First-principles data

crystal; space group; system; method; mean atomic volume [Å^3/atom]; expt.
monoclinic Cd2 Mg1 Pb1 S1 Se3; Pm; -; PBEsol; 27.7; -
orthorhombic Al1 Ga1 Y1 Zn2; F222; -; MACE-MPA-0 (machine-learned potential); 18.5; -
Sr5CaSn2O2; I4/mmm; -; PBEsol; 25.7; -
cubic Ga1 La1 Si1 Y1; F-43m; -; PBEsol; 23.2; -
orthorhombic Ca1 Ge1; Cmcm; ε_biax = -1.5% in the (001) plane; r2SCAN; 24.1; -
rhombohedral Hg2 Mg2 Se3 Te1; R3m; ε_biax = +1% in the (11-20) plane; MACE-MPA-0 (machine-learned potential); 31.2; -
orthorhombic Ge5 Si2 Sn1; Cmm2; -; PET-OMat-S (machine-learned potential); 24.4; -
rhombohedral O1 Zn1; R3m; -; LDA; 11.3; O1 Zn1 (P63mc): volume = 11.80 Å³/atom (diffraction)
Mo3Rh; Pm-3n; -; r2SCAN; 15.2; -
A15 V3Al; -; under uniaxial strain of -0.75% in the [110] direction; MACE-MPA-0 (machine-learned potential); 13.9; -
monoclinic Ge1 Si3; P2/m; ε_biax = -1% in the (010) plane; GFN1-xTB (tight binding); 22.3; -
tetragonal Cu1 O1; P42/mmc; ε_biax = +1.5% in the (100) plane; PET-MAD-S 1.6 (machine-learned potential); 10.9; unstrained Cu1 O1 (C2/c): volume = 10.13 Å³/atom (diffraction)
tetragonal F4 La2 Sr1 Te2; I4/mmm; -; PBEsol+D3(BJ); 19.9; -
Au3AgZn2; P4/mmm; -; r2SCAN; 16.2; -
half-Heusler NbRhSn; -; -; OFR2; 19.2; volume = 19.21 Å³/atom (diffraction)
orthorhombic Ag3Sn; -; ε_biax = +2% in the (001) plane; r2SCAN; 19.2; unstrained Ag3Sn (Pmmn): volume = 18.49 Å³/atom (diffraction)
rhombohedral Cd1 Hf1 N2; R-3m; ε_biax = +1.6% in the (0001) plane; r²SCAN+SOC; 12.9; -
rhombohedral N2 Zr3; R-3m; at 4.5 GPa; r²SCAN+SOC; 14.2; -
L12 TaRh3; Pm-3m; -1.2% uniaxial strain along [001]; TM; 14.4; unstrained TaRh3 (Pm-3m): volume = 14.38 Å³/atom (diffraction)
cubic Ag2 La1 Y1; Fm-3m; -; r²SCAN+SOC; 25.9; -
orthorhombic O5 Ti1 W1; Amm2; -; r2SCAN; 12.9; -
monoclinic S4 Si1 Sr2; P21/m; -; r2SCAN; 24.6; -
tetragonal Mn1 Na1 Se2; I-4m2; -; PET-OMat-S (machine-learned potential); 23.7; -
tetragonal In2 S2 Se1; I41md; -; r2SCAN; 31.3; -